{"formula": "AuC6", "sg": "P6/mmm", "case": "at 12 GPa", "xc": "GGA-PBEsol", "cell parameter a [Å]": 4.231, "lattice constant c [Å]": 4.591, "density [g/cc]": 6.278, "average nearest-neighbor distance [Å]": 1.583, "shortest C nearest-neighbour distance [Å]": 1.398, "longest C bond length in the first coordination shell [Å]": 1.416}
{"formula": "Cu2Co3Ni3", "sg": "No. 99", "xc": "GGA-PBE", "net magnetization [μB per atom]": 0.85}
{"formula": "ordered CdHf0.5Zr0.5O3", "sg": "No. 225", "xc": "AM05", "remark": "doubtful: it includes the strain energy of another functional's geometry", "formation energy [eV atom⁻¹]": -2.12}
{"formula": "BaPbTi2O6", "sg": "No. 38", "xc": "PBEsol+U", "computed min. direct gap [eV]": 2.699}
{"formula": "cubic CaZrO3", "sg": "No. 221", "case": "under 3 GPa pressure", "measured": "CaZrO3 (Pm-3m) at ambient pressure: volume = 12.99 Å³/atom (diffraction)", "xc": "GGA-PBEsol", "volume [Å³ per atom]": 13.5}
{"formula": "SrNbO3", "sg": "No. 221", "case": "under 20 GPa pressure", "xc": "rSCAN", "DOS near E_F (about ±0.2 eV) [states/eV per atom]": 0.212}
{"formula": "ZrSn3S8", "sg": "No. 166", "case": "(0001) plane strained biaxially by +3%", "xc": "GGA-PBEsol", "volume [Å³ per atom]": 24.1}
{"formula": "MgCdZnO3", "sg": "Cm", "case": "+3% biaxial strain in the (001) plane", "xc": "GGA-PBE", "computed E_gap [eV]": 0.80}
{"formula": "Sn5Si7", "sg": "No. 156", "xc": "GGA-PBE", "volume [Å³ per atom]": 26.5}
{"formula": "NaBiS2", "sg": "No. 166", "case": "(0001) plane strained biaxially by +0.8%", "measured": "NaBiS2 (alloy, Fm-3m): band gap = 1.4 eV (nanostructure, optical absorption)", "xc": "PW91", "computed min. direct gap [eV]": 1.584}
{"formula": "Au3Cu5In8", "sg": "No. 164", "xc": "vdW-DF-cx", "computed E_gap [eV]": 0.00}
{"formula": "V2S5", "sg": "No. 139", "case": "under 1.5 GPa pressure", "xc": "GGA-PBE", "DOS near E_F (about ±0.2 eV) [states/eV per atom]": 0.648, "H − H(Cmmm) [meV per atom]": 120.8}
{"formula": "Sr2PtTeO6", "sg": "No. 87", "case": "under 2 GPa pressure", "xc": "PET-MAD-S 1.6 (machine-learned potential)", "volume [Å³ per atom]": 13.3}
{"formula": "Hf3N2", "sg": "No. 160", "case": "(0001) plane strained biaxially by +0.75%", "xc": "MACE-MPA-0 (machine-learned potential)", "energy difference ΔE with respect to the unstrained lattice [meV per atom]": 2.059, "⟨σ_∥⟩ (tension positive) [GPa]": 3.127}
{"formula": "FeCo3PdNi3", "sg": "No. 115", "case": "+2.4% strain along [001], no Poisson relaxation", "xc": "GGA-PBEsol", "net magnetization [μB per atom]": 1.22}
{"formula": "Sr2HfSnO6", "sg": "P4/m", "xc": "GGA-PBEsol", "computed min. direct gap [eV]": 4.001}
{"formula": "Au4InAg", "sg": "No. 146", "xc": "PET-OMAD-S (machine-learned potential)", "lowest optical phonon frequency at Γ (imaginary shown as negative) [cm-1]": 55.78}
{"formula": "NaScO2", "sg": "No. 141", "case": "under 4.5 GPa pressure", "xc": "GGA-PBEsol", "computed min. direct gap [eV]": 3.465}
{"formula": "Eu3Ru2Ge3", "sg": "No. 63", "xc": "PBE+U", "cell parameter a [Å]": 4.451, "length of lattice vector b [Å]": 11.29, "lattice constant c [Å]": 14.54}
{"formula": "Cd2SeTe", "sg": "P3m1", "xc": "PET-OMAD-S (machine-learned potential)", "volume [Å³ per atom]": 31.1}
{"formula": "B12GeC2", "sg": "No. 8", "case": "+2.4% strain along [001], no Poisson relaxation", "xc": "GGA-PBEsol", "remark": "doubtful", "harmonic mean of the directional hole effective masses [m₀]": 0.659}
{"formula": "layered perovskite Sr2VO4", "measured": "volume = 13.22 Å³/atom (diffraction)", "xc": "SevenNet-0 (machine-learned potential)", "volume [Å³ per atom]": 13.7}
{"formula": "ordered InTe0.125S0.125Se0.75", "sg": "No. 160", "case": "(0001) plane strained biaxially by -2%", "xc": "PBE+D3(BJ)", "remark": "without LO-TO splitting", "ω_max(Γ) [cm-1]": 271}
{"formula": "ordered In0.5Ga0.5N", "sg": "No. 166", "case": "under 8 GPa pressure", "measured": "In0.5Ga0.5N (alloy, wurtzite, P63mc): band gap = 1.75 eV (film, 295 K, optical absorption)", "xc": "GGA-PBE", "computed min. direct gap [eV]": 0.894}